DFT results

According to WC, GeSnO4 (P-4m2) has a mean atomic volume of 10.6 Å3/atom.

According to r2SCAN+rVV10, AlBN2 (P-6m2) has a calculated direct gap E_g,dir of 2.893 eV.

At the GGA-PBE level, Li2HgGeO4 (C2221, no. 20) shows a mean atomic volume of 13.2 Å3/atom.

At the GGA-PBE level, CrMoO6 (P4/mmm, no. 123) shows a density of states within about 0.2 eV of the Fermi energy of 0.431 states/eV per atom, a spin polarization ratio near the Fermi energy of -53.84 % and a maximum spin magnetic moment on a single atom of 0.599 μB.

At the HSEsol level, PbSnO3 (Pm-3m) (on the lattice of PbTiO3) shows a calculated band-gap energy of 4.02 eV. Experiment gives unstrained PbSnO3 (Fd-3m) a band gap of 2.8 eV (powder, UV-vis diffuse reflectance).

According to GGA-PBEsol, Cu2ScAlO4 (P-6m2, no. 187) (+3% (11-20) biaxial strain) has a calculated direct gap E_g,dir of 2.002 eV.

According to PBE+D3(BJ), SiSSe (P3m1, no. 156) has an elastic constant C13 of 9.10 GPa, an elastic constant C33 of 37.88 GPa, an elastic constant C44 of 12.30 GPa and a ν_H of 0.213.

According to revPBE, HfSiC2 (P3m1, no. 156) has a calculated direct gap E_g,dir of 1.241 eV.

At the PET-OMat-S+D3(BJ) (machine-learned potential) level, ordered InTe0.5Se0.5 (R3m, no. 160) (remark: without LO-TO splitting) shows a highest phonon wavenumber at q = 0 (without LO–TO splitting) of 208 1/cm.

According to GGA-PBE, marcasite-type OsAs2 (remark: doubtful) has a total (electronic + ionic) dielectric constant of 34.6.

According to DFT-LDA, ScInSi2O7 (C2, no. 5) has a formation energy per atom of -3.08 eV/atom.

According to GGA-PBE, hexagonal close-packed nickel has a mean atomic volume of 10.9 Å3/atom. Experiment gives Ni (Fm-3m) a volume of 10.94 Å³/atom (diffraction).

At the DFT-LDA level, PbSnO2 (R3m, no. 160) (ε_biax = +3% in the (0001) plane, all other strains zero) shows a strain energy E_s of 15.99 meV atom⁻¹ and a direction-averaged in-plane stress σ_ip (positive for tension) of 4.553 GPa.

According to GGA-PBEsol, InGaMgO4 (R3m, no. 160) (-0.5% strain applied along the [0001] axis) has a strain energy E_s of 0.188 meV atom⁻¹ and a tension-positive uniaxial stress of -0.856 GPa.

At the GGA-PBE level, GeSiN2O (Cm, no. 8) (-2.25% (001) biaxial strain) shows a cell parameter a of 5.543 angstrom, a cell length b of 8.962 angstrom, a c lattice constant of 5.060 angstrom, a ρ of 3.825 g/cm3, a mean distance to the closest neighbouring atom of 1.712 angstrom and a shortest O–neighbor distance in the first coordination shell of 1.633 angstrom.

According to PBE+D3, AgCuSnSe3 (Cm, no. 8) (+0.75% strain applied along the [100] axis) has a mean atomic volume of 25.5 Å3/atom.

According to PBE+D3(BJ), rock salt copper(I) iodide has a formation energy per atom of -0.14 eV/atom. As measured, CuI (marshite, F-43m) has a formation enthalpy of -67.8 kJ/mol (298 K).

At the PBE+U level, RbCoGaF6 (Imma, no. 74) shows a cell parameter a of 7.321 angstrom, a cell length b of 7.453 angstrom and a c lattice constant of 10.37 angstrom.

According to GGA-PBE, CaPd2As2 (I4/mmm, no. 139) has a density of states within about 0.2 eV of the Fermi energy of 0.391 states/eV per atom.

At the mBJ level, Sr2CdP2 (Ibam, no. 72) shows an average electron effective mass of 1.18 m_e.

At the GGA-PBE level, zinc-blende ZnSe (F-43m) (-1% biaxial strain in the (111) plane) shows a calculated direct gap E_g,dir of 1.166 eV. Experimentally, unstrained ZnSe (F-43m) has a band gap of 2.67 eV (300 K, direct).

At the PET-MAD-S 1.6 (machine-learned potential) level, B1 lead sulfide (geometry optimized from Pmmn) shows a formation energy per atom of -0.71 eV/atom. Experimentally, PbS (Fm-3m) has a formation enthalpy of -98.6 kJ/mol, or -0.511 eV/atom (B1, 298.15 K).

At the GGA-PBEsol level, luzonite-type In0.25Ga0.75P shows a formation energy per atom of -0.33 eV/atom.

At the r2SCAN meta-GGA level, FeSi-type ruthenium monosilicide (P213, no. 198) (+0.75% (001) biaxial strain) shows a strain energy E_s of 1.402 meV atom⁻¹ and a direction-averaged in-plane stress σ_ip (positive for tension) of 2.289 GPa.

At the GGA-PBE level, ordered In0.5Ga1.5O3 (Cm, no. 8) (+3% (010) biaxial strain) shows a direction-averaged hole mass m_h (harmonic mean) of 4.375 m_e, a strain energy E_s of 17.01 meV atom⁻¹ and a direction-averaged in-plane stress σ_ip (positive for tension) of 7.590 GPa.

According to GFN1-xTB (tight binding), Nb2Mo2Se5S (Pm) has a mean atomic volume of 18.8 Å3/atom.

According to rVV10, ZrSn3Se8 (P-3m1, no. 164) (+0.75% (0001) biaxial strain) has a cell parameter a of 3.930 angstrom, a c lattice constant of 24.25 angstrom, a ρ of 5.524 g/cm3, a mean distance to the closest neighbouring atom of 2.774 angstrom, a shortest Se–neighbor distance in the first coordination shell of 2.748 angstrom and a longest Se–neighbour distance in the first coordination sphere of 2.784 angstrom.

According to GGA-PBE, BeCd2HgS4 (Pm) has an average electron effective mass of 0.15 m_e.

At the rev-vdW-DF2 level, GeGa4Te7 (P-3m1, no. 164) (-3% strain applied along the [1-100] axis) shows a strain averaged over the two transverse directions of 2.165 %.

According to GGA-PBE, GeSi2N4 (R3m, no. 160) has a total (electronic + ionic) dielectric constant of 13.8.

At the PET-OMat-S (machine-learned potential) level, HfVO4 (P21, no. 4) (+1% (010) biaxial strain) shows a mean atomic volume of 11.6 Å3/atom.

At the GGA-PBE level, WRu2 (P-3m1, no. 164) shows an elastic constant C13 of 150.3 GPa, an elastic constant C33 of 504.1 GPa, an elastic constant C44 of 57.43 GPa, a ν_H of 0.370, a polycrystalline P-wave velocity of 5.268 km s⁻¹ and a transverse elastic wave velocity in the polycrystal of 2.394 km s⁻¹.